PET-MAD-S 1.6+D3(BJ) (machine-learned potential) run on Zn2As3Br in C2/c finished: enthalpy of formation = -0.42 eV atom⁻¹
AM05 run on In5GaP6 in P-4m2 finished: mh* (harmonic average over directions) = 0.132 mₑ
WC run on NiAlCu2 in I-4m2 finished: enthalpy of formation = -0.29 eV atom⁻¹
PET-OMat-S (machine-learned potential) run on LaScS2 in R3m finished: B0 = 84 GPa
DFT-PBEsol run on VRh2Pt in P4/mmm finished: single-crystal elastic constant C33 = 456.5 GPa, single-crystal elastic constant C44 = 199.2 GPa, directionally averaged bare plasma frequency = 4.993 eV, ħω_p,ab = 5.080 eV, intraband plasma frequency ωp (E ∥ c) = 4.815 eV, direction-averaged ρλ = 8.525 10⁻¹⁶ Ω m²
DFT (r2SCAN) run on MnAgZnIn in P4mm, -2.25% strain applied along the [110] axis finished: lowest q = 0 optical phonon frequency ν_opt (minus sign if imaginary) = 72.26 cm-1
r²SCAN+D3(BJ) run on BaO4 in P2/m, in the unit cell of CaO4 finished: lowest q = 0 optical phonon frequency ν_opt (minus sign if imaginary) = -187.3 cm-1
hybrid DFT (HSE06) run on MgNbGa2 in P4/mmm finished: volume = 16.5 A^3/atom
DFT (r2SCAN) run on YTiO in P4/nmm finished: a-axis length = 3.414 Å, c-axis lattice parameter = 7.924 Å, crystal density = 5.494 g/cm3, average nearest-neighbour interatomic distance = 2.346 Å
TASK run on Ba2SrS3 in P-3m1 finished: mh* (harmonic average over directions) = 0.683 mₑ
DFT (LDA) run on Sn4RuP4 in P1 finished: effective mass of electrons = 0.22 mₑ
N12 run on La2ScCu in P4mm (remark: doubtful) finished: near-Fermi-level density of states (DOS, window half-width ≈ 0.2 eV) = 1.546 states/eV per atom
r²SCAN+D3(BJ)-ATM run on BaMgCu2V2O8 in P-3 (remark: doubtful) finished: effective mass of electrons = 6.62 mₑ
SevenNet-l3i5 (machine-learned potential) run on Ni3Sn in P63/mmc finished: volume = 12.9 A^3/atom; vs measured: volume 12.89 Å³/atom (diffraction)
DFT-PBEsol run on CaC2-type barium peroxide, -3% strain applied along the [100] axis (remark: without LO-TO splitting) finished: maximum zone-center phonon frequency (no LO-TO splitting) = 918 cm-1; vs measured: unstrained BaO2 (I4/mmm): highest zone-centre phonon 843 cm⁻¹ (powder, Raman)
DFT-PBEsol run on MnFe2Rh in I4/mmm (remark: doubtful) finished: near-Fermi-level density of states (DOS, window half-width ≈ 0.2 eV) = 0.778 states/eV per atom, ⟨vF⟩ = 2.862 10⁵ m/s, spin polarisation of the electronic states near the Fermi level = -5.27 %, polycrystalline shear modulus in the Voigt-Reuss-Hill approximation = 121.2 GPa, modulus of elasticity (Hill average) = 299.1 GPa, single-crystal elastic constant C11 = 297.9 GPa
DFT-PBEsol run on Au3TaSSe3 in R3m finished: volume = 26.6 A^3/atom
SevenNet-0 (machine-learned potential) run on cubic spinel MgV2O4, -0.8% strain applied along the [001] axis (remark: not the ground state; without LO-TO splitting) finished: maximum zone-center phonon frequency (no LO-TO splitting) = 587 cm-1
PET-MAD-S 1.6 (machine-learned potential) run on Sr2ZnO2I2 in C2/m (remark: without LO-TO splitting) finished: maximum zone-center phonon frequency (no LO-TO splitting) = 654 cm-1
hybrid DFT (HSE06) run on NaLi2BiCl6 in R3, in the unit cell of NaLi2BiBr6 finished: average nearest-neighbour interatomic distance = 2.564 Å, average distance from the Cl site to its 4 nearest neighbors = 2.876 Å
M06 run on NaLa2TaS6 in P21/c finished: calculated Eg = 2.84 eV
DFT (r2SCAN) run on Ca2LaFeO6 in Fm-3m (remark: not the ground state) finished: enthalpy of formation = -2.44 eV atom⁻¹
RS-DDH run on ordered Sc0.6Ga0.2Al0.2N in I4mm finished: calculated minimum direct band gap = 1.263 eV
DFT (LDA) run on Ba2InSbO6 in Fm-3m finished: enthalpy of formation = -2.49 eV atom⁻¹